Compound  Symmetry  System  Theory  Remark  Result  expt.
stishovite (SiO2)  P42/mnm  neutral O interstitial, 24-atom cell, Si-rich  PBEsol+D3(BJ)  doubtful: it includes the strain energy of another functional's geometry  formation energy 9.33 eV  -
rutile MoO2  P42/mnm  -  DFT-LDA  -  volume 10.5 Å³ per atom  volume 11.02 Å³/atom (diffraction)